Simulation summary

Ti3Si (0001) surface (P6_3/mmc) / DFT (r2SCAN) / surface formation energy: 2.07 J m-2
La4Ir6O19 (I23) / DFT (r2SCAN) / incompressibility: 137 GPa
MgMoN2 (P63/mmc), (0001) surface / DFT (r2SCAN) / surface formation energy: 2.73 J m-2
half-Heusler TiPtGe / DFT (r2SCAN) / electronic contribution to the dielectric constant from r2SCAN: 17.32
Nb3Co4B7 (Cmcm) / r²SCAN+rVV10 / volume: 9.2 Å^3/atom; vs experiment: volume = 9.40 Å³/atom (diffraction)
ReMnRh6 (P4/mmm) / DFT (r2SCAN) / D_calc: 12.87 g cm⁻³ / energy above the convex hull of competing phases: 2 meV per atom / atomisation energy per atom: 5.62 eV per atom / total density of states (TDOS) at EF: 0.74 per eV per atom
In3GaP4 (P-43m) / r²SCAN+rVV10 / ΔEf: -0.38 eV per atom
Ca10(PO4)6Se (P-3) / diffusion Monte Carlo on cohesion (with LDA's fixed nodes) / diffusion Monte Carlo cohesive energy: 5.79 eV per atom
Zn5Se4S (R3m) / hybrid DFT (HSE06) / theoretical E_gap: 2.45 eV; vs experiment: ZnS0.2Se0.8 (P63mc): band gap = 2.84 eV (nanostructure, UV-vis absorption edge)
LiSb3O4Cl2 (Amm2) / diffusion Monte Carlo on cohesion (with LDA's fixed nodes, against r²SCAN+rVV10) / DMC correction to E_coh: -0.13 eV per atom
Zr2S3 (P21/m) / DFT (r2SCAN) / modulus of elasticity in shear: 50 GPa / Young's modulus: 125 GPa
Mg2TeO5 (Cmcm) / AFQMC on the volume (with the RPA's size correction) / volume from auxiliary-field quantum Monte Carlo: 12.17 Å^3/atom / auxiliary-field quantum Monte Carlo correction to the volume: -0.1 % / bulk modulus K calculated with AFQMC: 132 GPa